DFT results

| compound | symmetry | case | measured | functional | remark | result |
|---|---|---|---|---|---|---|
| rhombohedral CsS$_{2}$O$_{6}$ | R$\bar{3}$m | - | - | r2SCAN+D4 | - | bulk modulus B$_{0}$ 151 GPa |
| rhombohedral barium metatitanate | R3m | -2.4% isotropic strain within the (0001) plane | - | vdW-DF-cx | - | hole effective mass (harmonic mean over directions) 1.144 m_0; elastic strain energy 17.11 meV atom⁻¹; half-trace of the in-plane stress tensor (compression negative) -9.502 GPa |
| monoclinic AlBiO$_{3}$ | C2/m | - | - | DFT (PBE) | doubtful | electron effective mass m* 1.01 m_0 |
| trigonal In$_{3}$ScO$_{6}$ | P$\bar{3}$m1 | under uniaxial strain of -0.8% in the [11$\bar{2}$0] direction | - | DFT (PBE) | - | unit-cell parameter a 3.549 Å; c lattice constant 12.57 Å; volumetric mass density 5.915 g/cm3; mean nearest-neighbour (NN) spacing 2.141 Å; shortest O nearest-neighbour distance 2.043 Å; longest O bond length in the first coordination shell 2.290 Å |
| tetragonal TaBiPb$_{2}$O$_{6}$ | P4/mmm | at a pressure of 12 GPa | - | DFT (PBEsol) | - | density of states N(E) averaged over approximately E$_{F}$ ± 0.2 eV 0.202 states/eV per atom |
| orthorhombic ordered Si$_{0.5}$Ge$_{0.5}$ | Ama2 | +1.6% [100] uniaxial strain, lateral dimensions fixed | Si0.5Ge0.5 (diamond-type random alloy, Fd-3m): highest zone-centre phonon 490 cm⁻¹ (film, 300 K, Raman scattering) | DFT (PBEsol) | without LO-TO splitting | maximum zone-center phonon frequency (no LO-TO splitting) 460 cm^-1 |
| monoclinic Bi$_{5}$SbSe$_{4}$Te$_{5}$ | Cm | - | - | MACE-MPA-0 (machine-learned potential) | - | ΔH$_{f}$ -0.31 eV per atom |
| tetragonal Ti$_{2}$HfSr$_{3}$O$_{9}$ | P4/mmm | +1% isotropic strain within the (100) plane | - | r2SCAN meta-GGA | - | hole effective mass (harmonic mean over directions) 1.436 m_0; elastic strain energy 2.860 meV atom⁻¹; half-trace of the in-plane stress tensor (compression negative) 3.840 GPa |
| SnSi2 | Imma | on the lattice of GeSi2 | - | PBE+SOC | - | density of states N(E) averaged over approximately E$_{F}$ ± 0.2 eV 0.123 states/eV per atom |
| orthorhombic MoW$_{2}$O$_{9}$ | Cmmm | under uniaxial strain of -1.5% in the [010] direction | - | PET-OMAD-S (machine-learned potential) | - | elastic strain energy 3.680 meV atom⁻¹; axial stress under uniaxial loading (tensile positive) -5.218 GPa |
| A-type Y2O3 | P-3m1 | - | - | GLLB-SC | - | electron effective mass m* 0.90 m_0 |
| tetragonal In$_{2}$KCP | P4mm | - | - | DFT (PBEsol) | - | ΔH$_{f}$ 0.46 eV per atom |
| tetragonal NiAg | P4/mmm | - | - | DFT (PBEsol) | - | unit-cell parameter a 2.695 Å; c lattice constant 3.701 Å; volumetric mass density 10.29 g/cm3; mean nearest-neighbour (NN) spacing 2.656 Å; shortest Ni nearest-neighbour distance 2.656 Å; longest Ni bond length in the first coordination shell 2.695 Å |
| tetragonal platinous oxide | - | - | formation enthalpy -71.6 kJ/mol (298 K) | r2SCAN meta-GGA | - | ΔH$_{f}$ -0.40 eV per atom |
| tetragonal TiHfSr$_{2}$O$_{6}$ | P4/m | under uniaxial strain of -1% in the [001] direction | - | SevenNet-0 (machine-learned potential) | - | elastic strain energy 1.148 meV atom⁻¹; axial stress under uniaxial loading (tensile positive) -2.816 GPa |
| Sn$_{3}$MgO$_{4}$ | - | 2D sheet | - | r2SCAN meta-GGA | doubtful | hole effective mass (harmonic mean over directions) 7.176 m_0 |
| orthorhombic Co$_{5}$PtFeMn | Pmmm | under uniaxial strain of -1.2% in the [001] direction | - | DFT (PBEsol) | doubtful | density of states N(E) averaged over approximately E$_{F}$ ± 0.2 eV 1.501 states/eV per atom; spin polarisation of the electronic states near the Fermi level -2.10 % |
| monoclinic Bi$_{3}$Sb | Pm | +2.25% [001] uniaxial strain, lateral dimensions fixed | - | DFT-LDA | - | calculated band gap E$_{g}$ 0.00 eV |
| hexagonal PdCo | P$\bar{6}$m2 | +2.4% [11$\bar{2}$0] uniaxial strain, lateral dimensions fixed | unstrained Pd0.5Co0.5 (alloy): band gap 0 eV (metallic, no gap) | DFT (PBEsol) | - | calculated band gap E$_{g}$ 0.00 eV |
| monoclinic CoW$_{7}$ | C2/m | - | - | r2SCAN meta-GGA | not the ground state | net magnetization 0.28 μB per atom |
| ScInGa2O6 | Cm | - | - | DFT (PBE) | doubtful: it includes the strain energy of another functional's geometry | ΔH$_{f}$ -2.07 eV per atom |
| monoclinic FeMoTi$_{2}$ | P2/m | - | - | EAM (force field) | doubtful: it relaxed to a cell whose proportions differ from the given one's by over 8% | G$_{VRH}$ 54.71 GPa; Hill Young's modulus E$_{H}$ 145.6 GPa; Hill-averaged Poisson ratio 0.331; aggregate compressional wave velocity V$_{P}$ 5.690 km/s; v$_{t}$ (polycrystal) 2.863 km/s; Debye temperature derived from elastic moduli 384.2 K |
| trigonal Pb$_{3}$C$_{2}$Ge | P3m1 | - | - | r2SCAN meta-GGA | - | average volume per atom 23.0 Å3/atom |
| tetragonal Cd$_{3}$Cu$_{3}$VTi | P4mm | - | - | SevenNet-0 (machine-learned potential) | doubtful: it relaxed to a cell whose proportions differ from the given one's by over 8% | C$_{44}$ 29.89 GPa; Hill-averaged Poisson ratio 0.368; aggregate compressional wave velocity V$_{P}$ 3.978 km/s; v$_{t}$ (polycrystal) 1.819 km/s; Debye temperature derived from elastic moduli 241.4 K |
| orthorhombic Hf$_{2}$Mg$_{3}$O$_{7}$ | Cmc2$_{1}$ | - | - | vdW-DF-C09 | - | electron effective mass m* 0.41 m_0 |
| cubic strontium titanium trioxide | - | +3% isotropic strain within the (001) plane | - | r2SCAN+D3(BJ) | - | elastic strain energy 24.59 meV atom⁻¹; half-trace of the in-plane stress tensor (compression negative) 10.46 GPa |
| GaInN2 | R-3m | -3.6% biaxial strain in the (0001) plane, other dimensions held | In0.5Ga0.5N (alloy, wurtzite, P63mc): band gap 1.75 eV (film, 295 K, optical absorption) | HSE06@PBE | - | calculated E$_{g}$^dir 2.193 eV |
| orthorhombic Zr$_{2}$SnBaO$_{6}$ | Pmm2 | +1% isotropic strain within the (001) plane | - | DFT (PBEsol) | - | calculated E$_{g}$^dir 2.885 eV |
| Si2GeSn | R3m | -0.5% uniaxial strain along [11-20] | - | DFT (PBE) | - | calculated band gap E$_{g}$ 0.00 eV |
| monoclinic VMnO$_{4}$ | P2$_{1}$/c | - | - | DFT (PBE) | - | density of states N(E) averaged over approximately E$_{F}$ ± 0.4 eV 0.352 states/eV per atom; spin polarisation of the electronic states near the Fermi level 55.93 %; largest single-site spin moment (m$_{max}$) 2.736 μ_B |
| tetragonal MnIr | P4/mmm | - | - | DFT (PBE) | - | net magnetization 0.00 μB per atom |
| trigonal Al$_{2}$Co | P$\bar{3}$m1 | - | - | DFT (PBEsol) | - | density of states N(E) averaged over approximately E$_{F}$ ± 0.2 eV 0.617 states/eV per atom; Fermi-surface average of v$_{F}$ 4.547 10⁵ m/s; spin polarisation of the electronic states near the Fermi level -7.85 %; largest single-site spin moment (m$_{max}$) 0.555 μ_B |